Calculated properties

## SnCsClI2 [P4/mmm, #123]
GGA-PBE results
ΔHf: -1.19 eV per atom

## PbBaO2S [P4/mmm, #123], on the lattice of BaSnO2S
PBE+D3 results
remark: doubtful
D(E) averaged from about 0.2 eV below to about 0.2 eV above EF: 0.202 states/eV per atom

## Al3GaZn2O8 [Cm, #8], +3% uniaxial strain along [010], other dimensions held
GGA-PBEsol results
electron effective mass: 0.29 mₑ

## HfTi3CN3 [Amm2, #38]
r²SCAN results
D(E) averaged from about 0.2 eV below to about 0.2 eV above EF: 0.367 states/eV per atom

## MgZnO2 [Cmmm], started as Cmmm (form 1)
LDA results
unit cell dimension a: 7.657 Å
lattice constant b: 7.707 Å
cell parameter along the c axis: 3.246 Å
ρ_calc: 4.219 g/cc
mean nearest-neighbor separation: 1.927 Å
min. NN distance for Zn: 1.932 Å

## CrNb4CN4 [R3m, #160]
optB86b-vdW results
magnetic moment: 0.22 Bohr magnetons per atom

## Hg3Bi2S2Cl8 [C2/m]
PET-OMAD-S+D3(BJ) (machine-learned potential) results
average volume per atom: 25.1 Å³ per atom
measured: volume 26.40 Å³/atom (293 K, diffraction)

## InAl3B4N8 [Pmm2]
PBE+D3(BJ) results
calculated min. direct gap: 0.417 eV

## ordered ZnS0.2Se0.8 [I-4m2, #119]
Stillinger-Weber (force field) results
average volume per atom: 22.2 Å³ per atom

## Co6Ge4C [P63/mmc, #194]
GGA-PBE results
ΔHf: -0.16 eV per atom

## PbI4 [P-43m, #215]
r2SCAN+D3(BJ) results
ρ_calc: 5.289 g/cc
mean nearest-neighbor separation: 2.799 Å
unit cell dimension a: 6.077 Å
mean Pb-site bond distance (CN = 4): 2.799 Å

## ordered ZnSe0.4Te0.6 [I-4m2, #119]
PET-OMAD-S+D3(BJ) (machine-learned potential) results
elastic modulus C44: 33.26 GPa
νH: 0.315
vL (polycrystal): 3.965 km s⁻¹
vt (polycrystal): 2.062 km s⁻¹
elastic Debye temperature θD: 235.6 K

## CuAl2-type CrSb2, spins ferromagnetic
GGA-PBEsol results
calculated energy gap: 0.00 eV
measured: CrSb2 (marcasite/loellingite type, Pnnm): band gap 0.14 eV (200 to 260 K, thermal gap, from slope Eg/2kT, resistivity vs temperature)

## In2GaAlN4 [Pc], +0.8% biaxial strain in the (001) plane
GFN1-xTB (tight binding) results
average volume per atom: 14.8 Å³ per atom

## cubic CdTe, -0.5% uniaxial strain along [111]
PET-OMAD-S+D3(BJ) (machine-learned potential) results
remark: without LO-TO splitting
top zone-centre optical mode: 155 1/cm
measured: unstrained CdTe (F-43m): highest zone-centre phonon 141 cm⁻¹ (Raman scattering)

## ZnCaO2 [P3m1, #156]
GW (G0W0 from PBEsol) results
calculated min. direct gap: 3.080 eV